At the PBE level, Zn7Se2Te5 [R3m] (biaxially strained by -1.6% in the (0001) plane) shows a computed lowest direct band-gap energy E_dir of 0.512 eV.
According to HSE06@PBE, HfGeO4 [I41/a] has a computed lowest direct band-gap energy E_dir of 5.984 eV.
At the revTPSS level, TiSiO4 [Cmmm] (on the lattice of GeSiO4) shows a computed lowest direct band-gap energy E_dir of 1.250 eV.
According to HSE06@PBE, ordered GaSe0.625S0.375 [P3m1] (biaxially strained by -4.5% in the (0001) plane) has a computed lowest direct band-gap energy E_dir of 2.854 eV.
According to mBJ, Sn2CO6 [C222] has a computed lowest direct band-gap energy E_dir of 3.460 eV.
According to PBE+D3(BJ), Bi3Te2Se [P3m1] has a computed lowest direct band-gap energy E_dir of 0.210 eV.
At the WC level, wurtzite indium phosphide (biaxially strained by -1% in the (0001) plane) shows a computed lowest direct band-gap energy E_dir of 0.574 eV. Experiment gives InP (P63mc) a band gap of 1.42 eV (nanostructure, 300 K, photoluminescence).
According to PBE0@PBE, ordered Mg0.5Zn0.5SiO3 [Cm] ((100) in-plane biaxial strain of +1.5%, no out-of-plane cell relaxation) has a computed lowest direct band-gap energy E_dir of 6.230 eV.